1. HfRu6Zn (P-6m2): WC (remark: doubtful: it includes the strain energy of another functional's geometry) heat of formation 0.04 eV per atom
2. LaBS3 (P21/m, No. 11): HSE06 hybrid DFT computed direct band gap 2.287 eV, direction-averaged hole mass m_h (harmonic mean) 0.502 m_e [experiment: LaBS3 (Pna21): band gap = 2.9 eV (powder, diffuse reflectance)]
3. MoPt3Cu2 (P4/mmm, No. 123): r2SCAN+SOC electronic DOS in a window of about ±0.2 eV centered on the Fermi energy 0.601 states/eV per atom
4. ordered Hf0.5Ti0.5Se1.5Te0.5 (P21/m, No. 11), Ta on the Ti site, substituted fraction x = 1/4: r2SCAN+D3(BJ) electronic DOS in a window of about ±0.4 eV centered on the Fermi energy 0.401 states/eV per atom
5. ordered Hg0.25Zn0.75S (Pm, No. 6): r2SCAN meta-GGA computed largest energy gap near the Fermi level 1.565 eV, computed energy separation between the highest filled and lowest empty states 1.565 eV
6. ordered CaAuP0.5Sb0.5 (P3m1, No. 156), (11-20) surface, 8.9 Å thick film: r2SCAN meta-GGA (remark: doubtful: it includes the strain energy of another functional's geometry) E_surf 0.68 J/m²
7. Sn2SiGe3Se12 (P1, No. 1): PET-MAD-S 1.6+D3(BJ) (machine-learned potential) polycrystalline shear modulus in the Voigt-Reuss-Hill approximation 14.27 GPa, Young's modulus (Voigt–Reuss–Hill average) 35.61 GPa, maximum zone-centre phonon frequency ω_max of the modelled cell 446.0 1/cm, energy relative to the composition-weighted average of SnGe2Se6 and SnSi2Se6 in their C2/c forms -0.206 meV atom⁻¹, Hill-averaged Poisson ratio 0.247, polycrystalline longitudinal sound velocity 2.985 km s⁻¹
8. ZrCoGa2 (Cmcm), (001) surface, 9.5 Å film: GAM work function 4.00 eV
9. Ti5VIr6 (Immm, No. 71), (001) surface, 6.1 Å thick film: PET-OMat-S (machine-learned potential) E_surf 2.37 J/m²
10. TiWMoAl (F-43m, No. 216), (110) surface, 8.8 Å thick film: rev-vdW-DF2 computed bandgap energy 0.00 eV
11. CrNbCN (R3m, No. 160), (11-20) surface, 9.2 Å thick film: DFT (PBEsol) work function 4.10 eV
12. Pb5SnS4Se2 (P-3m1, No. 164), (10-10) surface, 3.6 Å thick film: HSE06 hybrid DFT (remark: doubtful: it includes the strain energy of another functional's geometry) E_surf 0.43 J/m²
13. Rb2TiBrCl5 (I4mm): HSE06 hybrid DFT computed bandgap energy 3.18 eV
14. Y2CI2 (R-3m), sheet, 2 layers: rVV10 cleavage energy E_cl 0.33 J/m²
15. TiW2NbSe8 (P-6m2, No. 187), In on the W site, 12.5% In substitution: DFT-LDA electronic DOS in a window of about ±0.4 eV centered on the Fermi energy 0.508 states/eV per atom
16. NbMo4Cr (P4/mmm, No. 123): DFT-LDA computed bandgap energy 0.00 eV